DFT results

Q: What does GGA-PBEsol give for NbO2 (space group P4_2/mnm, No. 136) (in the RuO2 lattice)?
A: The calculated electronic band gap is 0.00 eV.
As measured, unstrained NbO2 (I41/a) has a band gap of 0.88 eV.

Task: estimate the r²SCAN0 result for LiScSTe (space group Pmm2) (-2% biaxial strain in the (001) plane) (remark: doubtful: the step to a band edge, which was taken from another method's bands, may not hold here).
Answer: calculated electronic band gap 1.51 eV

Task: estimate the GGA-PBE result for ZrWN2 (space group P-6m2, No. 187).
Answer: calculated electronic band gap 0.00 eV

Q: What does PBE+D2 give for ZrSe2 (space group P-3m1, No. 164) (remark: doubtful: so small a gap may close between the k-points)?
A: The calculated electronic band gap is 0.02 eV.
In experiments on it, the band gap is 1.2 eV.

Task: estimate the GGA-PBEsol result for LiInTe2 (space group P3m1, No. 156).
Answer: calculated electronic band gap 0.00 eV
Experiment gives LiInTe2 (tetragonal, I-42d) a band gap of 1.5 eV (direct).

Q: What does AM05 give for Ta2S5 (space group C2/m, No. 12) (at a pressure of 1 GPa)?
A: The calculated electronic band gap is 0.00 eV.

Q: What does RPBE give for NbZrSi2O8 (space group I-4m2)?
A: The calculated electronic band gap is 0.00 eV.

Q: What does PBE0@PBE give for InAl2N3 (space group Cmc2_1, No. 36)?
A: The calculated electronic band gap is 4.13 eV.

Q: What does GGA-PBE give for Ni6InAs (space group P4/mmm) (-1.5% biaxial strain in the (001) plane)?
A: The calculated electronic band gap is 0.00 eV.

Q: What does GGA-PBE give for Ta2Nb5C7 (space group C2/m, No. 12) (C2/m ordered phase, 38% dissimilar pairs)?
A: The calculated electronic band gap is 0.00 eV.

Q: What does PBE+U give for sphalerite-type CdSe?
A: The calculated electronic band gap is 0.46 eV.
In experiments on it, the band gap is 1.7 eV (zincblende, 300 K).

Task: estimate the GGA-PBE result for Ni3Cu4Al5 (space group Cmm2, No. 35).
Answer: calculated electronic band gap 0.00 eV

Task: estimate the PW91 result for WMoN3F3 (space group Cm, No. 8) ((100) biaxial strain, ε = +1.2%).
Answer: calculated electronic band gap 0.00 eV

Task: estimate the HSE06@PBE result for chalcopyrite AgAlSe2 (at a pressure of 1.5 GPa).
Answer: calculated electronic band gap 2.19 eV
When AgAlSe2 (I-42d) at ambient pressure is measured, the band gap is 2.55 eV.

Task: estimate the LAK result for WGeSi (space group Cmcm, No. 63).
Answer: calculated electronic band gap 0.00 eV

Task: estimate the r²SCAN result for ordered Ga0.5In0.5N (space group Cm, No. 8).
Answer: calculated electronic band gap 0.70 eV
Measurements on Ga0.5In0.5N (alloy, wurtzite, P63mc) find a band gap of 1.75 eV (film, 295 K, optical absorption).